Computed values

Calculations on boron nitride (BN) (P-6m2) with HSE06@PBE yield a calculated smallest direct gap of 5.856 eV. As measured, BN (hexagonal (h-BN), P63/mmc) has a smallest direct gap of 6.4 eV (film, 300 K, photocurrent spectroscopy). With vdW-DF2, we obtain for scheelite-type SrMoO4 (I41/a) (+2% uniaxial strain along [001]) a calculated smallest direct gap of 3.573 eV. Calculations on Cs2PbSnBr5Cl (Amm2) with HSE06@PBE yield a calculated smallest direct gap of 1.265 eV. Calculations on lithium indium oxide (LiInO2) (P-6m2) (optimized at 4 GPa from an initial P-6m2 cell) with GW (G₀W₀@PBE) yield a calculated smallest direct gap of 2.059 eV. With r²SCAN+rVV10, we obtain for brucite MgH2O2 (P-3m1) a calculated smallest direct gap of 5.272 eV. With HSE06+D3(BJ)-ATM, we obtain for ilmenite potassium metaantimonate a calculated smallest direct gap of 4.406 eV. Calculations on Rb2ScAgBr6 (Fm-3m) (+4.5% biaxial strain in the (111) plane) with GGA-PBE yield a calculated smallest direct gap of 2.871 eV. With GGA-PBE, we obtain for ordered In0.5Al0.5N (P3m1) (-0.5% axial strain in the [0001] direction) a calculated smallest direct gap of 1.020 eV. Experiment gives In0.5Al0.5N (alloy, wurtzite, P63mc) an optical gap of 2.56 eV (film, sputtered on sapphire, degenerate n-type 10^20-10^21 cm-3, Burstein-Moss shifted). Calculations on NaBiO2 (C2/c) with r²SCAN yield a calculated smallest direct gap of 1.536 eV. With PBE+D3(BJ), we obtain for Si3GeN4SeO (P1) a calculated smallest direct gap of 3.686 eV. With HSE06@PBE, we obtain for Ga2AlAs3 (Cm) a calculated smallest direct gap of 1.150 eV. Calculations on tetragonal germanium oxide (-0.8% axial strain in the [100] direction) with GGA-PBE yield a calculated smallest direct gap of 1.267 eV. When unstrained GeO2 (rutile, P42/mnm) is measured, the band gap is 4.68 eV.